First-principles data

Q: What does PBE give for monoclinic Ni$_{3}$PtSi$_{4}$ [P2$_{1}$] (uniaxial strain ε = +4.5% along [001]) (remark: doubtful)?
A: The strain energy per atom is 8.491 meV/atom.

Task: estimate the PBEsol result for trigonal HgMg$_{2}$SeTe$_{2}$ [P3m1].
Answer: formation energy -0.7 eV/atom

Task: estimate the optB88-vdW result for monoclinic C$_{3}$HfMoTa [C2/c].
Answer: D(E) averaged from about 0.4 eV below to about 0.4 eV above E$_{F}$ 0.404 states/eV per atom

Q: What does MS2 give for orthorhombic Cl$_{4}$CuGa [Cmmm] (at p = 4 GPa) (remark: doubtful)?
A: The directional harmonic mean hole mass ⟨1/m$_{h}$*⟩⁻¹ is 2.219 m0.

Task: estimate the LDA result for TiAl [R-3m].
Answer: D(E) averaged from about 0.2 eV below to about 0.2 eV above E$_{F}$ 1.120 states/eV per atom and average Fermi velocity 2.819 10⁵ m/s

In experiments on AgZn (Pm-3m), the volume is 15.72 Å³/atom (diffraction).
Task: estimate the MACE-MPA-0 (machine-learned potential) result for β′-AgZn [Pm$\bar{3}$m].
Answer: mean atomic volume 16 Å3/atom

Task: estimate the LDA result for cubic IrMo$_{2}$ [Fm$\bar{3}$m].
Answer: frequency of the lowest Γ-point optical mode (negative values denote imaginary frequencies) 154.5 cm⁻¹

Experiment gives BaTiO3 (P4mm) a band gap of 3.2 eV.
Q: What does HSE06 give for tetragonal barium titanium oxide?
A: The calculated bandgap energy is 3.3 eV.